KC4O3N2H4Br (P21/c): theory against experiment

Volume
- calculated, r2SCAN: 12.95 Å³/atom
- calculated, r2SCAN+rVV10: 12.3 Å³/atom
- lab: 12.91 Å³/atom (298 K, diffraction)